Sr2N2F (space group C2/c) | r²SCAN | volume: 17.9 Å³ per atom
Y3RhPd2Ga3 (space group P-62m) | r²SCAN | volume: 19.4 Å³ per atom
Pd4Bi4Te3Se (space group R3) | PET-MAD-S 1.6 (machine-learned potential) | volume: 24.9 Å³ per atom
NiAs-type PdTe | vdW-DF3-opt1 | volume: 21.4 Å³ per atom [lab value: volume = 21.17 Å³/atom (diffraction)]
MgCdSSe (space group P3m1) | PET-MAD-S 1.6+D3(BJ) (machine-learned potential) | volume: 25.4 Å³ per atom
La2Ir2Al2Ga (space group C2/m) | optB88-vdW | volume: 21.3 Å³ per atom
In4Al2B2Sb5As3 (space group Imm2) | GGA-PBEsol | volume: 26.5 Å³ per atom
CuHgSI (space group Pna21) | HSE | volume: 27.0 Å³ per atom [lab value: volume = 26.18 Å³/atom (diffraction)]
NiAu2Zn3 (space group P4/mmm) | GGA-PBEsol | volume: 14.0 Å³ per atom
vacancy-ordered double perovskite Cs2TeCl6 (space group Fm-3m) | GGA-PBEsol | volume: 31.4 Å³ per atom [lab value: volume = 31.65 Å³/atom (diffraction)]
Nb2Co2Al (space group C2/m) | GGA-PBEsol | volume: 14.0 Å³ per atom
Ta2PdAl3 (space group P63/mmc) | r²SCAN | volume: 15.4 Å³ per atom
MgPb2S3 (space group Immm) | r²SCAN | volume: 23.8 Å³ per atom
TiMo3S4Se2Te2 (space group Cm) | r2SCAN+D3(BJ) | volume: 20.7 Å³ per atom
Li2WO4-IV | GGA-PBEsol | volume: 10.3 Å³ per atom [lab value: volume = 10.36 Å³/atom (diffraction)]
Sc5PAs4 (space group Immm) | PET-OMat-S (machine-learned potential) | volume: 20.3 Å³ per atom